First-principles data

formula	symmetry	system	theory	V/N [Å3/atom]	experiment
ZnPt3	I4/mmm, tetragonal	-	GGA-PBEsol	14.6	ZnPt3 (Pm-3m): volume = 14.75 Å³/atom (diffraction)
ordered AgAlSeTe0.5S0.5	P1, triclinic	under an applied pressure of 2 GPa	r2SCAN meta-GGA	24.1	-
Cs2TeN2	R-3m, rhombohedral	-	HSE06 hybrid DFT	37.3	-
NiAs-type baria	-	uniaxial strain ∥ [1-100]: +1.2%	GGA-PBEsol	19.9	-
MgBe3Se3Te	Pmm2	-	PET-OMAD-S (machine-learned potential)	20.3	-
zincblende strontium monoxide	F-43m, cubic	-	PET-OMAD-S (machine-learned potential)	21.2	SrO (Fm-3m): volume = 17.01 Å³/atom (diffraction)
MoLuO4Br	P-1, triclinic	uniaxial strain ∥ [001]: +1.6%	r2SCAN meta-GGA	17.3	-
Cr5W3	P4/mmm, tetragonal	-	GGA-PBEsol	12.9	-
WTa2Si2	P4/mbm, tetragonal	-	r2SCAN meta-GGA	15.1	-
TaSn2Sb3O12	P1, triclinic	-	r2SCAN meta-GGA	12.8	-
Al5P2As2Sb	R3m	at 1.5 GPa	DFT-LDA	22.2	-
Bi6Ag3PtNi2	R-3, rhombohedral	-	GGA-PBEsol	22.6	-
A15 SnV3	-	-	PET-OMat-S (machine-learned potential)	15.3	volume = 15.44 Å³/atom (diffraction)
Pt3Nb	I4/mmm, tetragonal	-	GGA-PBEsol	15.4	Pt3Nb (P21/m): volume = 15.35 Å³/atom (diffraction)
LaAg2As2	P-3m1, trigonal	-	r2SCAN meta-GGA	23.3	-
cubic aluminium antimonide	-	-	AM05	29.7	volume = 28.86 Å³/atom (diffraction)
Cu2HgSnTe4	I-42m	+2.25% biaxial strain in the (001) plane	r²SCAN+D3(BJ)-ATM	30.3	-
Cd4Li5	P-3m1, trigonal	-	GGA-PBEsol	17.8	-
ordered AlSBr0.5I0.5	Pmm2, orthorhombic	-	r²SCAN+D4	24.5	-
ordered CdAs0.75P1.25	P2, monoclinic	-	DFT-LDA	21.9	-
Ni3Ga2Al	P4/mmm	-	r²SCAN+rVV10	11.7	-
WRuAl2	P4/mmm	-	DFT-LDA	14.1	-
Ga2Rh3Ca	P6/mmm, hexagonal	-	PET-OMAD-S (machine-learned potential)	16.7	-
Ti2IrB2	P4/mbm	-	optB86b-vdW	11.1	-
Ta3Ge5As	C2, monoclinic	-	r2SCAN meta-GGA	16.1	-
ordered MgTe0.75Se0.25	Pmm2, orthorhombic	-	PET-OMAD-S (machine-learned potential)	31.4	-
SnInNb4Hf4	Cmmm, orthorhombic	-	HSE12s	20.3	-
Ga2Co	P4/mmm, tetragonal	(110) plane strained biaxially by +1%	GGA-PBEsol	14.6	-
Ni2B (dinickel boride)	I4/mcm, tetragonal	(001) plane strained biaxially by +2%	r2SCAN meta-GGA	8.7	unstrained Ni2B (I4/mcm): volume = 8.82 Å³/atom (diffraction)
ordered Mg2.5Cd0.5Zn2Sn	I4/mmm, tetragonal	(001) plane strained biaxially by +2.4%	r²SCAN+D3(BJ)	19.5	-
Ta2Nb2CN3	P3m1, trigonal	-	r2SCAN meta-GGA	11.0	-
AlGa2N2As	P3m1, trigonal	-	GGA-PBEsol	14.1	-